Calculated properties

formula; space group; case; functional; remark; result; expt.
YTiB₄; P6/mmm, no. 191; -; DFT (PBEsol); -; intrinsic resistivity at 300 K 7.7 uOhm cm; -
CaRh3SnGe; P-6m2; -; rev-vdW-DF2; doubtful; density of states within about 0.2 eV of the Fermi energy 0.408 states/eV per atom; -
Ga₂Al₂N₃P; Cmm2, no. 35; (001)-plane biaxial strain: +1%; MS0; -; V/N 13.1 Å^3/atom; -
BaPtWO₆; P312, no. 149; -; PET-OMat-S (machine-learned potential); -; V/N 16.0 Å^3/atom; -
ordered Ge₀.₅Sn₀.₅S₀.₅Se₀.₅; R3̄m, no. 166; -; DFT-LDA; doubtful: it includes the strain energy of another functional's geometry; ΔH_f -0.32 eV per atom; -
MgCdO2; R3m; -; DFT (PBEsol); doubtful; direction-averaged hole mass m_h (harmonic mean) 0.589 m_0; -
ordered Hf₀.₅Ti₀.₅SnC₂; P3m1, no. 156; -; vdW-DF-cx; -; ΔH_f 0.32 eV per atom; -
HfIr₂Ga; I4/mmm, no. 139; (001)-plane biaxial strain: -2.4%; vdW-DF-cx; -; lowest optical phonon frequency at Γ (imaginary shown as negative) 127.7 cm-1; -
BaSrMgMoO₆; F4̄3m, no. 216; P = 20 GPa; r2SCAN meta-GGA; -; "relative permittivity ε_r (electronic contribution, averaged over directions) 4.612; direction-averaged n(0) 2.148; refractive index difference n_e − n_o 0.000"; -
MgLa₂TiO₆; C2/m, no. 12; [001] axis strained uniaxially by +2.4%; HISS; -; theoretical bandgap 5.64 eV; -
Na₃TlI₄; Cmmm, no. 65; -; PET-MAD-S 1.6+D3(BJ) (machine-learned potential); -; bulk modulus B 19 GPa; -
In₂Ga₂N₃Sb; R3m, no. 160; -; DFT (PBEsol); -; V/N 17.1 Å^3/atom; -
Rb2In2PbSn; P4mm; +3.6% shear strain between [001] and [110]; r2SCAN+rVV10; doubtful; density of states within about 0.2 eV of the Fermi energy 0.177 states/eV per atom; -
Li2TiSe3; Imm2; -; DFT (PBEsol); -; "Voigt–Reuss–Hill shear modulus 7.03 GPa; Young's modulus (Voigt–Reuss–Hill average) 19.54 GPa; VRH Poisson's ratio 0.389; isotropic aggregate V_P 3.348 km s⁻¹; shear sound speed (polycrystalline) 1.427 km s⁻¹"; -
Au₄AgIn; C2/m, no. 12; -; MACE-MPA-0 (machine-learned potential); -; ΔH_f -0.10 eV per atom; -
LiAuF₂; R3̄m, no. 166; -; HSE06 hybrid DFT; -; "ρ 8.125 g/cm³; average distance from each atom to its closest neighbor 2.043 Å; avg. NN distance (F) 2.041 Å"; -
PdAuSn₂; P3̄m1, no. 164; -; DFT-LDA; -; density of states within about 0.2 eV of the Fermi energy 0.343 states/eV per atom; -
ordered Cs₀.₅Rb₁.₅NaP; P3m1, no. 156; -; LDA (VWN); doubtful: it includes the strain energy of another functional's geometry; mixing energy relative to Rb₂NaP and Cs₂NaP in the P63/mmc structure 3.420 meV atom⁻¹; -
TaFeNiAl; F4̄3m, no. 216; in the TaFeIrAl lattice; revTPSS; -; magnetization M 0.46 μB/atom; -
L12-ordered Ni₃Co; -; (001)-plane biaxial strain: +2.4%; DFT-LDA; -; "density of states within about 0.2 eV of the Fermi energy 1.524 states/eV per atom; average electron speed at the Fermi level 2.158 10⁵ m/s; spin polarization P close to the Fermi level -78.70 %; largest local magnetic moment (spin contribution) 1.593 Bohr magnetons; strain energy 10.08 meV atom⁻¹; mean in-plane stress σ_∥ (positive = tensile) 6.429 GPa"; unstrained Ni3Co (alloy, Fm-3m): ordered moment 1.9 μB (for Co, neutron diffuse scattering)
ordered Ba₁.₅Sr₀.₅GeS₄; Pm, no. 6; -; r2SCAN+D3(BJ)-ATM; -; direction-averaged hole mass m_h (harmonic mean) 0.704 m_0; -
Ti₄O; Pm3̄m, no. 221; in the Zr₄O lattice; r2SCAN meta-GGA; -; lowest optical phonon frequency at Γ (imaginary shown as negative) 20.40 cm-1; -
chalcopyrite BeSnAs₂; -; -; r2SCAN+rVV10; -; V/N 22.1 Å^3/atom; -
ilmenite-type CaPbO₃; -; -; DFT (PBEsol); -; "Voigt–Reuss–Hill shear modulus 45.95 GPa; Young's modulus (Voigt–Reuss–Hill average) 121.4 GPa; elastic tensor component C11 200.5 GPa; elastic tensor component C12 108.8 GPa; elastic tensor component C13 71.41 GPa"; -